Calculated properties

Formula, Space group, Case, measured, Functional, Result
Cr₁₀ReW, "P1̄, triclinic", (001)-plane biaxial strain: +3%, -, HSEsol, volume 12 Å³ per atom
B₃Cr₅, "I4/mcm, tetragonal", (001)-plane biaxial strain: +1.5%, unstrained B3Cr5 (I4/mcm): volume 9.91 Å³/atom (diffraction), r²SCAN, volume 9 Å³ per atom
Pb3MgS4, Cmmm, -, -, PBE0, onset of strong absorption (10 per μm) 2.800 eV; reflectance at 589 nm 30.73 %; refractive index at 589 nm 3.479; extinction coefficient at 589 nm 0.164; refractive index at 193 nm 1.163; extinction coefficient at 193 nm 2.451
LaTlInAsSe4, P2/m, -, -, r²SCAN, volume 29 Å³ per atom
Al₂GaLa₂Sn, "Ama2, orthorhombic", -, -, PET-MAD-S 1.6 (machine-learned potential), highest zone-centre vibration of the computed cell 313.9 cm⁻¹; energy relative to the P-6m2 order with 25% unlike pairs -27.31 meV/atom
Fe10CoPd, C2/m, -1% uniaxial strain along [010], -, r²SCAN, volume 12 Å³ per atom
Co₈FeGa₄Mn₃, "Pm3̄m, cubic", -, -, LDA, density of states within about 0.4 eV of the Fermi level 0.684 states/eV per atom; spin polarisation near the Fermi level 42.01 %; largest spin moment on one atom 2.600 μB
As₇B₆Sc, "R3, rhombohedral", -, -, HSE06, theoretical band gap 1.8 eV